First-principles data

## ordered In0.5Ga1.5O3 (space group Cm), neutral In-on-Ga antisite defect (site 2 of 3), simulation box of 30 atoms
r2SCAN results
average outward breathing displacement of the defect's nearest neighbours: 0.162 Å
largest displacement of a host atom: 0.180 Å

## B19 WIr, (001) surface, t_film = 14.6 Å
r2SCAN results
remark: doubtful: it includes the strain energy of another functional's geometry
surface energy γ: 2.66 J/m2

## indium aluminum antimonide (In2AlSb3) (space group P3m1), (11-20) surface, t_film = 4.5 Å
HSE06@PBE results
EA: 3.47 eV

## ordered Hf0.5Ti0.5GeSi (space group C2)
PBEsol results
formation energy: -0.55 eV per atom

## ordered CuAl0.5Ga0.5O2 (space group P-3m1), Na on the Cu site, 1 out of 8
PBE+D3 results
remark: doubtful: it includes the strain energy of another functional's geometry
ΔE_sub: -1.42 eV

## fluorite-type CoSi2 (space group Fm-3m), (110) surface, 3.8 Å film
PBE results
density of states N(E) averaged over approximately EF ± 0.2 eV: 0.632 states/eV per atom

## BiSbTe3, Si substituting for Sb in a sheet, under +0.8% of biaxial strain in its plane, 14.3% Si
WC results
remark: doubtful
net spin magnetization integrated over the cell: 0.490 μ_B
maximum atom-resolved spin moment: 0.078 μ_B

## orthorhombic Sb2Se3 (space group Pnma), sheet, 1 layer
optB88-vdW results
CBM effective mass: 0.15 mₑ

## zinc oxide (space group F-43m)
MACE-MPA-0 (machine-learned potential) results
average volume per atom: 12.4 Å³ per atom
experiment: ZnO (P63mc): volume = 11.90 Å³/atom (293 K, diffraction)

## In3AsP2 (space group Cc)
GFN1-xTB (tight binding) results
average volume per atom: 27.0 Å³ per atom

## Ti2CN (space group Pmmn)
PET-OMat-S (machine-learned potential) results
formation energy: -1.37 eV per atom

## scandium aluminum gallium nitride (ScAl4GaN6) (space group Cm)
PBEsol results
average volume per atom: 9.0 Å³ per atom

## nitratine (sodium nitrate) (space group R-3c), Hg on the Na site, 1 out of 8
HSE06@PBE results
calculated HOMO-LUMO gap: 1.043 eV
net spin magnetization integrated over the cell: 1 μ_B
maximum atom-resolved spin moment: 0.344 μ_B

## tantalum tungsten molybdenum nitride (TaW2MoN4) (space group P3m1)
PET-MAD-S 1.6 (machine-learned potential) results
lowest optical phonon frequency at Γ (imaginary shown as negative): 72.19 cm^-1

## NiCu2Al3 (space group P-3m1)
EAM (force field) results
lowest optical phonon frequency at Γ (imaginary shown as negative): 83.90 cm^-1

## TlGaTeSe (space group Ima2)
WC results
calculated bandgap: 0.29 eV

## InGa2SbBi2 (space group P3m1), neutral Sb vacancy, supercell size: 24 atoms, reference: pure elements
LAK results
remark: doubtful: it includes the strain energy of another functional's geometry
formation energy E_f: 1.83 eV

## Ag-Cu-Al compound Ag2Cu2Al (space group R3m)
r2SCAN results
density of states N(E) averaged over approximately EF ± 0.2 eV: 0.278 states/eV per atom

## tin silicide (SnSi13) (space group Cm), neutral Sn-on-Si antisite defect (site 4 of 13), 42-atom host supercell, Sn-rich regime
PET-OMat-S (machine-learned potential) results
formation energy E_f: 0.55 eV

## aluminum indium oxide (AlInO3) (space group R3c)
PBEsol+D3(BJ) results
CBM effective mass: 0.29 mₑ

## BiSb3Te6 (space group Cm)
HSE03 results
calculated HOMO-LUMO gap: 0.142 eV

## tungsten aluminum nitride (WAlN2) (space group P3m1), (11-20) surface, t_film = 7.4 Å
PBEsol results
vacuum work function: 3.68 eV

## manganese telluride (space group P63/mmc), (11-20) surface, t_film = 8.4 Å
PBE results
remark: not the ground state
mean nearest-neighbor separation: 2.759 Å
separation of the film's two opposite outermost atomic planes: 6.950 Å
separation of the closest pair of atoms: 2.730 Å

## TaCoW2 (space group F-43m), neutral W vacancy (next to 4 Co and 4 W), 32-atom cell, from the pure elements
r2SCAN results
remark: not the ground state
formation energy E_f: 3.49 eV

## ordered Sn0.125Ge0.875 (space group P3m1), neutral Ge vacancy (site 1 of 7), simulation box of 32 atoms
PBEsol results
average outward breathing displacement of the defect's nearest neighbours: -0.312 Å
largest displacement of a host atom: 0.393 Å

## beta-gallium selenide (space group P63/mmc), Cd on the Ga site, 1 out of 16
HSE06 results
calculated largest energy gap near the Fermi level: 1.278 eV
calculated HOMO-LUMO gap: 0.000 eV
experiment: undoped GaSe (P63/mmc): band gap = 2.0 eV

## tin hafnium oxide (SnHfO4) (space group I41md), (110) surface, t_film = 9.7 Å
revPBE results
valence band maximum below the vacuum level: 7.53 eV

## lanthanum copper germanide (LaCu2Ge2) (space group I4/mmm)
rev-vdW-DF2 results
remark: doubtful: it includes the strain energy of another functional's geometry
formation energy: -0.54 eV per atom

## Fe9In2GeC3 (space group P-3m1)
MACE-MPA-0 (machine-learned potential) results
GH: 99.02 GPa
Young's modulus (Voigt–Reuss–Hill average): 257.0 GPa
largest normal-mode wavenumber at the simulation cell's Brillouin-zone center: 630.2 cm^-1
mixing enthalpy with respect to Pm-3m Fe3InC and Pm-3m Fe3GeC: -9.053 meV atom⁻¹
Poisson's ratio (Voigt–Reuss–Hill average): 0.298
longitudinal wave velocity of the polycrystalline aggregate: 6.495 km/s

## ordered Mg0.5Hg0.5S (space group R3m), neutral Hg vacancy, simulation box of 28 atoms
PBEsol results
remark: doubtful: the moment doesn't fit the electron count, so bands are partly filled on this k-mesh
net spin magnetization integrated over the cell: 0.654 μ_B
maximum atom-resolved spin moment: 0.127 μ_B

## MgCd4HgSe4S2 (space group Cm)
AM05 results
CBM effective mass: 0.09 mₑ

## ThCr2Si2-type LaPd2As2, neutral Pd-on-La antisite defect, supercell size: 25 atoms, reference: pure elements
PET-MAD-S 1.6 (machine-learned potential) results
formation energy E_f: 4.30 eV